Simulation summary

PdSe2 (Pa-3), +1.5% biaxial strain in the (001) plane; optB86b-vdW; mean atomic volume: 20.3 Å³ per atom [experiment: unstrained PdSe2 (Pbca): volume 21.20 Å³/atom (diffraction)]
RuAuF6 (R-3); WC (remark: not the ground state); maximum atom-resolved spin moment: 1.896 μ_B
SnVTe4 (P-6m2); r2SCAN+rVV10; mean atomic volume: 28.9 Å³ per atom
GeC2Si5 (I-4, tetragonal); SevenNet-0 (machine-learned potential); mean atomic volume: 14.7 Å³ per atom
Ti6Hf3CN2 (C2/m, monoclinic); PET-OMat-S (machine-learned potential); θD from elastic constants: 405.0 K
TiW3C2Si2 (P3m1, trigonal); DFT (PBEsol); bulk modulus B: 238 GPa
CuAu-ordered AlGaN2, 16 GPa; DFT (PBEsol) (remark: without LO-TO splitting); highest optical phonon frequency at Γ: 748 cm^-1
Nb7Hf2 (C2/m, monoclinic); r2SCAN meta-GGA; ρ_calc: 9.855 g cm⁻³; mean NN distance: 2.825 angstrom; lattice parameter along the a axis: 13.78 angstrom; b-axis length: 4.737 angstrom; c-axis length: 5.583 angstrom; conventional unit cell angle β: 111.3 degrees
RhTiAs (F-43m, cubic), uniaxially strained by +1% along [111]; GW (G0W0@HSE06); calculated band gap: 1.39 eV
LiSbS (C2/m), at 3 GPa; DFT (PBEsol); calculated band gap: 0.00 eV
SnHgSr (P6_3mc, hexagonal), uniaxially strained by +2% along [0001]; rev-vdW-DF2; mean atomic volume: 30.4 Å³ per atom
Al2Ca2Se5 (P-3m1, trigonal), (0001) biaxial strain, ε = +1%; HSE06+D3; calculated band gap: 1.63 eV